DFT results

compound; symmetry; case; theory; remark; result; experimental value
Si2CGe; #156; neutral Si vacancy (site 2 of 4), 32-atom cell, from the pure elements; optB88-vdW; doubtful: it includes the strain energy of another functional's geometry; defect formation energy -0.2 eV; -
SnSi7 (tin silicide); #25; As-for-Sn substitution, 1 in 4; PBE; -; "lattice constant a 3.936 Å; lattice constant b 7.884 Å; lattice constant c 5.590 Å; mean distance from the doped site to its 4 nearest neighbours 2.459 Å; change in volume per atom -1.759 %"; -
AsSb3STe2Se3; #8; Si-for-Sb substitution (next to 2 S, 2 Se and 1 Te), 1 in 9; LDA; doubtful: it includes the strain energy of another functional's geometry; substitution energy 0.7 eV; -
SnPbGe2 (tin lead germanide); #31; -; PBEsol; doubtful; density of states within about 0.2 eV of the Fermi level 0.113 states/eV per atom; -
GaTlSeTe; #160; -; PBE+D3; doubtful: it includes the strain energy of another functional's geometry; energy of formation -0.2 eV per atom; -
SnSi5C6; Cm; -; PET-OMAD-S (machine-learned potential); -; energy of formation 0.0 eV per atom; -
Co-Al compound CoAl2; -; (001) surface slab, about 8 Å thick, with Ti for the outermost Al; PBEsol; -; work function 3.8 eV; -
Ba2CuO3 (barium copper oxide); #71; (0 1 0) facet, 4.1 Å film; PBEsol; -; "mean distance to the nearest neighbour 2.108 Å; distance between the film's outermost nuclei 3.058 Å; shortest distance between two atoms 1.860 Å"; -
cubic perovskite barium zirconate; -; Fe-for-Zr substitution, 25% Fe; PBE+U; doubtful; theoretical widest gap near the Fermi level 1.752 eV; undoped BaZrO3 (cubic perovskite, Pm-3m): band gap = 5.3 eV
Fe-Co-Pd compound Fe2CoPd; #123; (1 1 0) facet, 5.8 Å film; PBE; -; "density of states within about 0.2 eV of the Fermi level 0.697 states/eV per atom; spin polarisation near the Fermi level -59.22 %"; -
Ga; Cmce; (010) surface, 7.8 Å film; r²SCAN; doubtful: it includes the strain energy of another functional's geometry; surface energy 1.0 J/m²; Ga (Cmce): mean surface energy = 0.77 J/m² (293 K)
LuAgV4O12 (lutetium silver vanadium oxide); #2; neutral interstitial vanadium, 36-atom cell; PBEsol; -; net spin moment of the cell 5 μB; -
WMoTe4 (tungsten molybdenum telluride); #31; 2D form, 2 layers; r2SCAN+rVV10; -; work function 4.7 eV; -
willemite-II silicon nitride; -; -; PBE; -; "theoretical widest gap near the Fermi level 4.194 eV; theoretical gap between filled and empty levels 4.194 eV"; Si3N4 (amorphous): band gap = 5.0 eV (stoichiometric)
LiGaO2 (lithium gallate); #141; (0 0 1) facet, 4.3 Å film; r²SCAN; -; ionization potential 6.0 eV; -
AlGaNP; #156; -; PBEsol; -; "lattice constant a 3.459 Å; lattice constant c 5.802 Å; density 3.914 g/cm³; mean distance to the nearest neighbour 2.058 Å; shortest distance between two atoms 1.975 Å"; -
(1 0 0) Pt2GeSi surface; #51; 7.4 Å film; PBEsol; -; surface energy 0.8 J/m²; -
Ag2AlInTe4 (silver aluminum indium telluride); #5; -; RPBE; doubtful: it includes the strain energy of another functional's geometry; energy of mixing from AgInTe2 and AgAlTe2 in the I-42d structure 0.670 meV/atom; -
WC-type NbN; P-6m2; (11-20) surface, 5.9 Å film; PBEsol; -; work function 4.1 eV; NbN (phase not stated): work function = 3.92 eV
HfB2 (hafnium diboride); #164; neutral B vacancy, 54-atom cell, B-rich; PBEsol; -; defect formation energy 3.5 eV; -
Ti-Ta-Nb-Co compound Ti2TaNbCo12; #139; -; PBEsol; -; volume 11 Å³ per atom; -
Mg3ZnCl8 (magnesium zinc chloride); #1; -; r²SCAN; -; energy of formation -1.9 eV per atom; -
MgZnO2 (magnesium zinc oxide); #156; Cd-for-Mg substitution (site 1 of 2), 1 in 8; PBE; -; substitution energy 3.5 eV; -
(11-20) TiSiC2 surface; #156; 6.5 Å film; HSE06; -; theoretical band gap 1.6 eV; -
InGaZnO4 (IGZO); #160; (11-20) facet, 8.3 Å film; vdW-DF2; -; electron affinity 4.9 eV; -
LiScS2 (lithium scandium sulfide); #156; neutral S vacancy (site 1 of 6), 36-atom cell, from the pure elements; PBE+D3(BJ); -; defect formation energy 3.3 eV; -
A15 niobium-tin; -; Cd-for-Sn substitution, 1 in 8; LDA; doubtful: it includes the strain energy of another functional's geometry; substitution energy 1.6 eV; -
PdNiSi2; Pmn21; (010) surface, 10.7 Å film; r²SCAN; -; surface energy 1.8 J/m²; -
Pd-In compound PdIn4; #68; -; MACE-MPA-0 (machine-learned potential); -; volume 24 Å³ per atom; -
Zn5S3Se2; I-4m2; Ga substituting for Zn (next to 4 S), 1 in 25; r²SCAN; -; "lattice constant a 3.905 Å; lattice constant c 27.53 Å; mean distance from the doped site to its 4 nearest neighbours 2.457 Å; change in volume per atom 0.984 %"; -
Al2Cu; C2/m; -; EAM (force field); -; volume 14 Å³ per atom; Al2Cu (I4/mcm): volume = 14.96 Å³/atom (diffraction)
Pb3S2Se; #139; Bi-for-Se substitution, 1 in 5; LDA; doubtful: it includes the strain energy of another functional's geometry; substitution energy 2.2 eV; -